YBCO-124 (Ba2YCu4O8) was studied in B3LYP, where its calculated energy gap equals 0.00 eV. Within DD-RSH-CAM with spin-orbit coupling, tetragonal thallium monosulfide (No. 140) (structure from r2SCAN with the rVV10 vdW correction) is found to have a calculated energy gap of 1.16 eV. Experimentally, TlS (I4/mcm) has a band gap of 0.96 eV (single crystal, thermal gap from intrinsic conductivity normal to the cleavage plane). Within revPBE, FeSi2 (Cmce) is found to have a calculated energy gap of 0.70 eV. Experimentally, it has a band gap of 0.87 eV (direct, optical absorption). RbSc(SeO₃)₂ (No. 186) (r²SCAN-relaxed geometry) was studied in TASK, where its calculated energy gap equals 5.40 eV. When it is measured, the optical gap is 4.9 eV (298 K, UV-vis diffuse reflectance). Within mTASK, ε-iron monosilicide (r²SCAN-relaxed geometry) is found to have a calculated energy gap of 0.00 eV. Measurements on it find a band gap of 0.06 eV (B20, approximate value). dicalcium germanide (No. 62) was studied in B3LYP, where its calculated energy gap equals 1.35 eV. antifluorite magnesium silicide (r²SCAN-relaxed geometry) was studied in HSE06 with spin-orbit coupling, where its calculated energy gap equals 0.55 eV. When it is measured, the band gap is 0.78 eV (antifluorite). aluminum nitride (r²SCAN-relaxed geometry) was studied in an optimally tuned hybrid, where its calculated energy gap equals 6.48 eV. When it is measured, the band gap is 6.28 eV (hexagonal, 0 K).